DFT results

orthorhombic Sc$_{6}$Fe$_{2}$Sn intermetallic (space group Immm) / DFT-PBE / lattice constant a 8.869 Å / lattice constant b 8.898 Å / lattice constant c 9.357 Å
Sr2FeO3F (space group P4/nmm), no spin / DFT-PBEsol / lattice constant a 3.720 Å / lattice constant c 13.10 Å / density 5.463 g/cm³ / mean distance to the nearest neighbour 2.140 Å [experiment: Sr2FeO3F (P4/nmm): a = 3.864, c = 13.168 Å (293 K, diffraction)]
cubic spinel Ge$_{3}$N$_{4}$ / DFT-PBEsol / lattice constant a 8.231 Å / density 6.525 g/cm³ / mean distance to the nearest neighbour 1.925 Å [experiment: a = 8.213 Å (γ, spinel), density = 6.57 g/cm³ (γ, spinel)]
rhombohedral MgZnO$_{2}$ (magnesium zinc oxide) (space group R$\bar{3}$m), ε$_{biax}$ = -1% in the (0001) plane / DFT-PBE / lattice constant a 3.007 Å / lattice constant c 29.89 Å / density 5.179 g/cm³ / mean distance to the nearest neighbour 2.127 Å / shortest distance from Zn to its first shell of neighbours 2.152 Å / longest distance from Zn to its first shell of neighbours 2.162 Å
tetragonal TiS$_{2}$ (titanium sulfide) (space group I$\bar{4}$2d), external pressure of 0.5 GPa / DFT-PBEsol / lattice constant a 5.313 Å / lattice constant c 9.957 Å / density 2.646 g/cm³ / mean distance to the nearest neighbour 2.257 Å / shortest distance from Ti to its first shell of neighbours 2.257 Å / longest distance from Ti to its first shell of neighbours 2.257 Å [experiment: TiS2 (C6, P-3m1) at ambient pressure: density = 3.27 g/cm³]
triclinic MnFe$_{2}$NiO$_{6}$ (manganese iron nickel oxide) (space group P$\bar{1}$) / PBE+U / lattice constant a 5.096 Å / lattice constant b 5.288 Å / lattice constant c 7.635 Å
CaMoO3 (space group Cmcm), -3% biaxial strain in the (001) plane / DFT-PBEsol / lattice constant a 2.825 Å / lattice constant b 9.932 Å / lattice constant c 7.522 Å / density 5.791 g/cm³ / mean distance to the nearest neighbour 2.062 Å / shortest distance from Ca to its first shell of neighbours 2.326 Å [experiment: unstrained CaMoO3 (perovskite type, Pnma): density = 5.171 g/cm³ (X-ray cell volume)]
trigonal ZrSn$_{3}$Se$_{8}$ (zirconium tin selenide) (space group P$\bar{3}$m1), +1.5% strain applied along the [1$\bar{1}$00] axis / PBE+D3(BJ) / lattice constant a 7.722 Å / lattice constant c 5.946 Å / density 5.892 g/cm³ / mean distance to the nearest neighbour 2.712 Å / shortest distance from Se to its first shell of neighbours 2.706 Å / longest distance from Se to its first shell of neighbours 2.757 Å
L12 Pd$_{3}$La (space group Pm$\bar{3}$m) / DFT-PBE / lattice constant a 4.230 Å / density 10.05 g/cm³ / mean distance to the nearest neighbour 2.991 Å [experiment: a = 4.234 Å (diffraction)]
Hf2Ti5N7 (space group Immm), -3.6% biaxial strain in the (001) plane / DFT-PBEsol / lattice constant a 2.932 Å / lattice constant b 4.157 Å / lattice constant c 21.80 Å / density 8.681 g/cm³ / mean distance to the nearest neighbour 2.079 Å / shortest distance from Hf to its first shell of neighbours 2.079 Å
hexagonal W$_{4}$MoN$_{5}$ (tungsten molybdenum nitride) (space group P$\bar{6}$m2), +0.5% strain applied along the [0001] axis / DFT-r2SCAN / lattice constant a 2.854 Å / lattice constant c 14.54 Å / density 14.60 g/cm³ / mean distance to the nearest neighbour 2.183 Å / shortest distance from W to its first shell of neighbours 2.151 Å / longest distance from W to its first shell of neighbours 2.206 Å
BaS2 (space group C2/c) / DFT-PBE / lattice constant a 9.325 Å / lattice constant b 4.823 Å / lattice constant c 9.099 Å / density 3.697 g/cm³ / mean distance to the nearest neighbour 2.480 Å / β of the conventional cell 117.8 ° [experiment: a = 9.299, b = 4.736, c = 8.993 Å (diffraction, on the paper's own axes), density = 3.84 g/cm³ (YbS2 type, single crystal, X-ray density, X-ray diffraction)]
rhombohedral In$_{7}$P$_{2}$As$_{5}$ (space group R3m) / DFT-r2SCAN / lattice constant a 4.278 Å / lattice constant c 73.36 Å / density 5.313 g/cm³ / mean distance to the nearest neighbour 2.606 Å
orthorhombic TaNb$_{2}$N$_{3}$ (tantalum niobium nitride) (space group Pmn2$_{1}$), ε$_{biax}$ = +1.6% in the (001) plane / DFT-r2SCAN / lattice constant a 2.996 Å / lattice constant b 8.782 Å / lattice constant c 5.064 Å / density 10.19 g/cm³ / mean distance to the nearest neighbour 2.231 Å / shortest distance from Nb to its first shell of neighbours 2.232 Å
ScGaO3 (space group P63/mmc) / DFT-PBEsol / lattice constant a 3.289 Å / lattice constant c 11.73 Å / density 4.914 g/cm³ / mean distance to the nearest neighbour 1.968 Å / shortest distance from Ga to its first shell of neighbours 1.899 Å / longest distance from Ga to its first shell of neighbours 1.953 Å
t-NbLaO$_{4}$ / DFT-PBE / lattice constant a 5.432 Å / lattice constant c 11.74 Å / density 5.671 g/cm³ / mean distance to the nearest neighbour 1.983 Å / shortest distance from Nb to its first shell of neighbours 1.875 Å / longest distance from Nb to its first shell of neighbours 1.875 Å [experiment: NbLaO4 (monoclinic, C2/c): density = 5.906 g/cm³ (powder, X-ray density, XRD unit cell)]
Gd3CeO4 (space group Amm2), at 15 GPa / DFT-PBE / lattice constant a 3.674 Å / lattice constant b 7.357 Å / lattice constant c 10.39 Å / density 7.987 g/cm³ / mean distance to the nearest neighbour 2.245 Å / shortest distance from Ce to its first shell of neighbours 2.237 Å
hexagonal Ta$_{3}$V$_{7}$Si$_{6}$ (tantalum vanadium silicide) (space group P$\bar{6}$2m) / DFT-PBE / lattice constant a 7.286 Å / lattice constant c 4.899 Å
orthorhombic YScAl$_{2}$N$_{4}$ (yttrium scandium aluminum nitride) (space group Pmm2), ε$_{biax}$ = -0.75% in the (100) plane / DFT-PBE / lattice constant a 3.089 Å / lattice constant b 4.557 Å / lattice constant c 6.143 Å / density 4.683 g/cm³ / mean distance to the nearest neighbour 2.109 Å / shortest distance from Al to its first shell of neighbours 2.031 Å
Nb (space group Im-3m) / DFT-PBE / lattice constant a 3.308 Å / density 8.525 g/cm³ / mean distance to the nearest neighbour 2.865 Å / shortest distance from Nb to another atom 2.865 Å [experiment: a = 3.3 Å (body-centred cubic, 300 K, X-ray diffraction), density = 8.57 g/cm³ (cubic, 298 K)]
AlBNAs (space group P-6m2) / PBE+D3(BJ) / lattice constant a 3.253 Å / lattice constant c 6.506 Å / density 3.528 g/cm³ / mean distance to the nearest neighbour 1.878 Å
Ga4Al2N3As3 (space group P3m1), -2% biaxial strain in the (0001) plane / DFT-r2SCAN / lattice constant a 3.527 Å / lattice constant c 17.74 Å / density 5.212 g/cm³ / mean distance to the nearest neighbour 2.090 Å / shortest distance from Ga to its first shell of neighbours 1.947 Å / longest distance from Ga to its first shell of neighbours 2.404 Å
Nd2NiO4 (space group I4/mmm), +1% biaxial strain in the (110) plane / DFT-PBEsol / lattice constant a 3.837 Å / lattice constant c 11.98 Å / density 7.743 g/cm³ / mean distance to the nearest neighbour 2.131 Å / shortest distance from Ni to its first shell of neighbours 1.918 Å / longest distance from Ni to its first shell of neighbours 1.918 Å [experiment: unstrained Nd2NiO4 (K2MgF4 type, I4/mmm): a = 3.81, c = 12.31 Å]
In2PO5 (space group P-1), -0.5% biaxial strain in the (001) plane / DFT-PBEsol / lattice constant a 5.229 Å / lattice constant b 6.342 Å / lattice constant c 6.840 Å / density 5.672 g/cm³ / mean distance to the nearest neighbour 1.770 Å / shortest distance from O to its first shell of neighbours 1.534 Å [experiment: In2PO5 (P-1): a = 5.22, b = 6.322, c = 6.789 Å (crystal structure determination, on the paper's own axes)]
TaWC2 (space group Pmm2) / DFT-r2SCAN / lattice constant a 2.857 Å / lattice constant b 2.979 Å / lattice constant c 5.160 Å / density 14.70 g/cm³ / mean distance to the nearest neighbour 2.216 Å
SnSbCl (space group P3m1), at 6 GPa / PBE+D3(BJ) / lattice constant a 4.194 Å / lattice constant c 5.130 Å / density 5.864 g/cm³ / mean distance to the nearest neighbour 2.845 Å / shortest distance from Sn to its first shell of neighbours 2.769 Å / longest distance from Sn to its first shell of neighbours 2.997 Å
TaNbO5 (space group Pmn21), +1.6% biaxial strain in the (001) plane / DFT-PBE / lattice constant a 3.922 Å / lattice constant b 4.014 Å / lattice constant c 12.89 Å / density 5.791 g/cm³ / mean distance to the nearest neighbour 1.883 Å / shortest distance from Ta to its first shell of neighbours 1.836 Å
ZrHf3Si4 (space group Pmm2) / DFT-PBE / lattice constant a 3.901 Å / lattice constant b 7.551 Å / lattice constant c 4.856 Å / density 8.579 g/cm³ / mean distance to the nearest neighbour 2.717 Å / shortest distance from Si to its first shell of neighbours 2.709 Å
ferroelectric orthorhombic HfO$_{2}$ / DFT-PBEsol / lattice constant a 5.228 Å / lattice constant b 5.017 Å / lattice constant c 5.041 Å / density 10.57 g/cm³ / mean distance to the nearest neighbour 2.059 Å / shortest distance from O to its first shell of neighbours 2.030 Å [experiment: HfO2 (phase not stated): density = 10.108 g/cm³ (X-ray diffraction)]
wurtzite AlSb, ε$_{biax}$ = +2.25% in the (0001) plane / DFT (LDA) / lattice constant a 4.418 Å / lattice constant c 7.041 Å / density 4.150 g/cm³ / mean distance to the nearest neighbour 2.669 Å / shortest distance from Sb to its first shell of neighbours 2.669 Å / longest distance from Sb to its first shell of neighbours 2.689 Å [experiment: unstrained AlSb (cubic, F-43m): density = 4.26 g/cm³ (298 K)]
orthorhombic Ni$_{2}$BiVO$_{6}$ (nickel bismuth vanadium oxide) (space group Cmcm) / PBE+U / lattice constant a 7.929 Å / lattice constant b 12.40 Å / lattice constant c 5.487 Å
tetragonal NiAl$_{2}$ intermetallic (space group I4/mmm), ε$_{biax}$ = -1% in the (001) plane / DFT-PBEsol / lattice constant a 3.111 Å / lattice constant c 8.100 Å / density 4.772 g/cm³ / mean distance to the nearest neighbour 2.533 Å / shortest distance from Al to its first shell of neighbours 2.531 Å / longest distance from Al to its first shell of neighbours 2.784 Å